Calculated properties

CdZn4SSe4 in R3m / DFT (PBE) / cell parameter a 4.071 Å / unit-cell parameter c 50.27 Å / density ρ 4.985 g/cc / mean nearest-neighbour distance 2.465 Å / shortest bond length from S to its first coordination sphere 2.357 Å / longest S–X distance (X = first-shell neighbor) 2.448 Å
MgZnO2 in Cm / DFT (r2SCAN) / cell parameter a 21.35 Å / b-axis length 3.264 Å / unit-cell parameter c 5.613 Å / density ρ 4.279 g/cc / mean nearest-neighbour distance 1.965 Å / interaxial angle β in the conventional cell 105.1 °
Sc2InN3 in Immm, at 2 GPa / DFT (PBE) / cell parameter a 3.242 Å / b-axis length 4.572 Å / unit-cell parameter c 9.652 Å / density ρ 5.728 g/cc / mean nearest-neighbour distance 2.241 Å / shortest bond length from Sc to its first coordination sphere 2.218 Å
HgZnAsI in P3m1 / PBE+D3(BJ) / cell parameter a 4.227 Å / unit-cell parameter c 7.576 Å / density ρ 6.627 g/cc / mean nearest-neighbour distance 2.617 Å
Ga3Al2Sb3Bi2 in R3m, biaxial ε_∥ = -1%, (0001) plane / DFT (PBEsol) / cell parameter a 4.349 Å / unit-cell parameter c 54.08 Å / density ρ 5.885 g/cc / mean nearest-neighbour distance 2.667 Å / shortest bond length from Ga to its first coordination sphere 2.650 Å / longest Ga–X distance (X = first-shell neighbor) 2.729 Å
TiNiSi4 in F222, at 20 GPa / DFT (PBEsol) / cell parameter a 4.458 Å / b-axis length 7.566 Å / unit-cell parameter c 8.306 Å / density ρ 5.189 g/cc / mean nearest-neighbour distance 2.438 Å / shortest bond length from Si to its first coordination sphere 2.435 Å
PdSeS in Pca2_1, +1.5% [010] uniaxial strain / rev-vdW-DF2 / cell parameter a 5.665 Å / b-axis length 7.496 Å / unit-cell parameter c 5.764 Å / density ρ 5.901 g/cc / mean nearest-neighbour distance 2.301 Å / shortest bond length from Pd to its first coordination sphere 2.355 Å
GeSi2N4 in Cc, biaxial ε_∥ = -2%, (001) plane / DFT (PBEsol) / cell parameter a 6.430 Å / b-axis length 9.172 Å / unit-cell parameter c 5.715 Å / density ρ 4.397 g/cc / mean nearest-neighbour distance 1.744 Å / shortest bond length from Ge to its first coordination sphere 1.816 Å
HgZnS2 in Cm / DFT (r2SCAN) / cell parameter a 14.78 Å / b-axis length 3.966 Å / unit-cell parameter c 9.622 Å / density ρ 6.051 g/cc / mean nearest-neighbour distance 2.411 Å / interaxial angle β in the conventional cell 105.5 °
InGa2Al3P6 in Cm, -0.8% [001] uniaxial strain / DFT (PBEsol) / cell parameter a 12.96 Å / b-axis length 3.916 Å / unit-cell parameter c 10.97 Å / density ρ 3.428 g/cc / mean nearest-neighbour distance 2.368 Å / shortest bond length from P to its first coordination sphere 2.340 Å
27R-silicon carbide / DFT (PBEsol) / cell parameter a 3.078 Å / unit-cell parameter c 67.99 Å / density ρ 3.223 g/cc / mean nearest-neighbour distance 1.884 Å / shortest bond length from Si to its first coordination sphere 1.883 Å / longest Si–X distance (X = first-shell neighbor) 1.894 Å [measured: a = 3.08, c = 68 Å (27R), density 3.21 g/cm³ (27R)]
orthorhombic tridymite (SiO2) in C2221, +1% uniaxial strain along [100] / DFT (PBE) / cell parameter a 5.084 Å / b-axis length 8.891 Å / unit-cell parameter c 8.425 Å / density ρ 2.096 g/cc / mean nearest-neighbour distance 1.621 Å / shortest bond length from Si to its first coordination sphere 1.616 Å [measured: SiO2 (C2221): a = 5.034, b = 8.755, c = 8.212 Å (diffraction, on the paper's own axes); unstrained SiO2 (α-tridymite, C2221): density 2.26 g/cm³]